First-principles data

[GGA-PBE] IrCuAl3 (space group P3m1), (11-20) surface, 8.4 Å film: work function = 4.64 eV
[GGA-PBE] MnSe (manganese selenide) (space group R-3m), neutral vacant Mn site, 28-site supercell (remark: doubtful: the moment doesn't fit the electron count, so bands are partly filled on this k-mesh): net spin moment of the cell = 3.803 μB, largest spin moment on one atom = 4.144 μB
[GGA-PBEsol] HfTiB4 (space group P6/mmm), neutral vacant Ti site, 24-atom host supercell, chemical potentials taken from the elemental phases: formation energy = 6.02 eV
[PBE+D3(BJ)] WCSe (space group Pmn21), freestanding sheet, 1 ML: cleavage energy = 0.75 J/m2
[GGA-PBEsol] K2SnCl6 (potassium hexachlorostannate) (space group P21/c), Na-for-K substitution, 1 out of 8: substitution energy = 0.65 eV
[GGA-PBE] Cd4Hg2SSe5 (space group P3m1), I substituting for Se (site 2 of 5), 1 in 15: substitution energy = 0.57 eV
[PBEsol+D3(BJ)] Sn2SiGeS8, sheet: electron affinity = 5.58 eV
[r²SCAN] CaMnSn (space group P4/nmm), (100) slab, 6.7 Å thick (remark: not the ground state; doubtful: it includes the strain energy of another functional's geometry): surface energy = 0.97 J/m2
[r2SCAN+rVV10] WMoSe4 (space group Pmma), sheet, 1 layer: electron affinity = 3.77 eV
[DFT-LDA] YSc3B8 (space group P6/mmm), neutral C interstitial defect, 24-site supercell: density of states within about 0.4 eV of the Fermi level = 0.296 states/eV per atom
[r²SCAN] TiSn2Se6 (space group C2/m), sheet, 1 layer: ionization energy = 5.80 eV
[GGA-PBEsol] monoclinic hafnium oxide (space group P21/c), (001) slab, 5.2 Å thick: ionization energy = 7.18 eV
[GGA-PBEsol] HfZrNbN3 (space group C2): volume = 11.2 Å³/atom
[DFT-LDA] ZrSnTe4 (space group P2/m), freestanding sheet, 1 ML: work function = 5.43 eV
[GGA-PBEsol] Ga5P2As3 (space group Cm), neutral vacant As site (site 1 of 2), 30-site supercell (remark: doubtful: it relaxed to a cell whose proportions differ from the given one's by over 8%): net spin moment of the cell = 0.657 μB, largest spin moment on one atom = 0.098 μB
[r²SCAN] InGa2AlAs4 (space group P-4m2), Ti substituting for In, 1 in 4: lattice constant a = 4.057 Å, lattice constant c = 11.64 Å, mean distance from the doped site to its 4 nearest neighbours = 2.525 Å, change in volume per atom = -0.777 %
[PET-MAD-S 1.6 (machine-learned potential)] Sn2GeSeTe2 (space group P3m1): shear modulus (Hill average) = 17.67 GPa, Young's modulus (Hill average) = 43.52 GPa, elastic constant C11 = 66.11 GPa, elastic constant C12 = 15.96 GPa, elastic constant C13 = 19.95 GPa, elastic constant C33 = 25.22 GPa
[r²SCAN] Ga3AsSbP (space group Cm): mean electron effective mass = 0.11 m_e
[r²SCAN] Rb2KAsCl6 (space group Fm-3m): mean electron effective mass = 0.68 m_e
[HSE] orthorhombic silicon phosphide (space group Cmc21): calculated band gap = 1.82 eV; vs experimental value: band gap 1.71 eV
[SCAN] ZnTe (zinc telluride) (space group F-43m) (remark: doubtful: it includes the strain energy of another functional's geometry): formation energy = -0.48 eV/atom; vs experimental value: formation enthalpy -119.3 kJ/mol (298 K)
[GGA-PBEsol] Na2Pt (space group P63/mmc): lattice constant a = 4.870 Å, lattice constant c = 5.983 Å, density = 6.516 g/cm³, mean distance to the nearest neighbour = 2.871 Å, shortest distance between two atoms = 2.812 Å
[rVV10] WMoS2Te2 (space group P-6m2), neutral vacant W site, biaxial ε∥ = -1.6%, (0001) plane in the ordered lattice's basis, cell size 24 atoms: mean outward shift of the defect site's first shell of neighbours = -0.102 Å, largest shift of a host atom = 0.302 Å
[DFT-LDA] NaLi3S2 (space group Fd-3m), neutral interstitial S, 24-site supercell (remark: doubtful: the moment doesn't fit the electron count, so bands are partly filled on this k-mesh): calculated widest gap near the Fermi level = 2.004 eV, calculated gap between filled and empty levels = 0.000 eV